Crystal	Space group	System	measured	Method	Remark	Result
fluorite-type BaF$_{2}$	-	-	volume 19.86 Å³/atom (diffraction)	PBE	-	average volume per atom 20.7 Å³/atom
LaLuO$_{3}$	P3m1	-	-	SCAN	doubtful: it includes the strain energy of another functional's geometry	formation energy from the elements -3.75 eV/atom
Hg2ClI	I4mm	-	-	LDA	-	electron effective mass 0.27 m_e
MoTe$_{2}$	-	2D form, in-plane ε$_{xx}$ = ε$_{yy}$ = +1.5%	-	PBEsol	-	electron work function 4.62 eV